Computed values

At the SCAN0 level, Co1 Cu2 I4 (space group Fmm2) shows a calculated band gap of 3.62 eV. At the mTASK level, CoAl2 (space group I4/mmm) (on the lattice of RuAl2) shows a magnetic moment per atom of 0.33 Bohr magnetons per atom. According to r²SCAN, Li2 Mg1 S6 Y3 (space group C2/m) ([001]–[010] shear strain: +1.5%) has a mean NN distance of 2.669 angstrom, a shortest S–neighbor distance in the first coordination shell of 2.628 angstrom and a longest S–neighbour distance in the first coordination sphere of 2.770 angstrom. According to PBEsol, Hg3 Se4 Zn1 (space group Amm2) has an incompressibility of 54 GPa. At the r2SCAN+D3(BJ) level, C4H15B11Br6Ge (space group P-1) (remark: doubtful) shows a harmonic average of the effective mass of holes over crystal directions of 2.342 m_0. At the GAM level, Al2 Co1 Cu3 Hf2 (space group P3m1) (under uniaxial strain of -1.6% in the [11-20] direction) shows an atomic volume of 15.0 Å³/atom. According to PET-OMat-S (machine-learned potential), Bi2 Ca1 Fe1 O6 (space group R3) has an incompressibility of 107 GPa. At the r²SCAN level, Cd2 Pb4 S1 Se4 Te1 (space group C2) (biaxially strained by -1.6% in the (100) plane) shows a strain energy of 3.528 meV atom⁻¹ and a direction-averaged in-plane stress σip (positive for tension) of -1.231 GPa. In the lab, C6H6S6 (P21/c) at ambient pressure shows a volume of 13.81 Å³/atom (293 K, diffraction). According to MACE-MPA-0+D3(BJ) (machine-learned potential), C6H6S6 (space group P21/c) (at 3 GPa) has an atomic volume of 12.3 Å³/atom. At the SG4 level, S6 Sn1 Ta2 (space group P-1) shows a calculated band gap of 0.00 eV. According to HSE06, TiMo (space group C2/m) has a formation energy from the elements of -0.08 eV/atom. According to r²SCAN, Ag1 Co1 Nb4 W2 (space group R-3m) (using the Nb4W2CoCu cell parameters) has a density of states N(E) averaged over approximately EF ± 0.2 eV of 0.642 states/eV per atom, a spin polarization near the Fermi level of 20.27 % and a largest atomic spin magnetic moment of 1.603 μB. At the LDA level, Hg3 Mg1 S1 Se3 (space group P3m1) shows an incompressibility of 67 GPa. At the r²SCAN level, Cu1 Mo1 Nb1 Ti1 (space group Pmmm) (biaxially strained by +0.5% in the (001) plane) shows an atomic volume of 15.6 Å³/atom. At the MACE-MPA-0 (machine-learned potential) level, Be1 Te2 Zn1 (space group Pna21) shows an isotropic shear modulus μ (Hill approximation) of 27.24 GPa, a VRH Young's modulus of 69.90 GPa, a νH of 0.283, a longitudinal sound velocity vl (polycrystalline) of 4.162 km/s, a transverse sound velocity vt of the polycrystalline aggregate of 2.290 km/s and a Debye temperature from elastic constants of 255.4 K. At the r²SCAN level, Li3MgCr2Pd18 (space group I4mm) (remark: not the ground state) shows an atomic volume of 14.6 Å³/atom.